Computed values

crystal & space group & case & method & CBM depth below vacuum [eV] & lab value \\
\hline
Ruddlesden-Popper Ba$_2$SnO$_4$(001) surface & - & 13.3 Å film & vdW-DF-cx & 1.10 & - \\
Y2Sc3N5 & Immm & (010) surface, 7.0 Å film & GGA-PBEsol & 3.25 & - \\
ordered Si$_{0.5}$Ge$_{0.5}$(11-20) surface & R-3m & 5.9 Å film, hydrogen-capped & GGA-PBE & 3.13 & - \\
Sn2AsBr & Pmn2_1, #31 & nanosheet, 2-layer slab & GGA-PBE & 4.79 & - \\
titanium tin selenide (TiSnSe$_4$) & P2$_1$/m & two-dimensional (2D) nanosheet, 1 layer & PBE+D3(BJ) & 5.29 & - \\
ordered Mg$_{0.5}$Zn$_{0.5}$O(11-20) surface & R-3m & 7.5 Å film & GGA-PBE & 3.30 & - \\
α-GeSe & Pnma & sheet, 3 layers & HSE06@PBE & 3.41 & GeSe (Pnma): electron affinity 4.27 eV (ionisation energy less the band gap) \\
orthorhombic CsPbBr3 & Pnma & (010) surface, 9.1 Å film & GGA-PBEsol & 2.76 & - \\
AlSb & F-43m & (110) surface, 13.1 Å film & r²SCAN & 4.13 & electron affinity 3.6 eV ((110) face, photoelectric threshold minus the band gap) \\
ordered Sn$_{0.5}$Ge$_{0.5}$(010) surface & P2$_1$/m & 4.4 Å film, hydrogen-capped & GGA-PBE & 3.52 & - \\
Ba$_2$CaB$_2$O$_6$(100) surface & C2/m & 12.6 Å film & HSE06@PBE & 0.83 & - \\
LuNbO4 & P21 & (001) surface, 5.3 Å film & GGA-PBEsol & 1.38 & - \\
zinc-blende GaP(110) surface & - & 3.9 Å film & HSE06@PBE & 3.48 & electron affinity 3.45 eV (single crystal, (110) face, cleaved surface, approximate preliminary value, photoemission) \\
Si$_3$N$_4$ & - & (0001) surface slab, about 7 Å thick, with Sb for the outermost N & LDA & 4.03 & - \\
HfZrO4 & Pmmn & (100) surface, 3.6 Å film & HSE06@PBE & 1.87 & - \\
Si-I(001) surface & - & 9.6 Å film, hydrogen-capped & GGA-PBE & 3.79 & - \\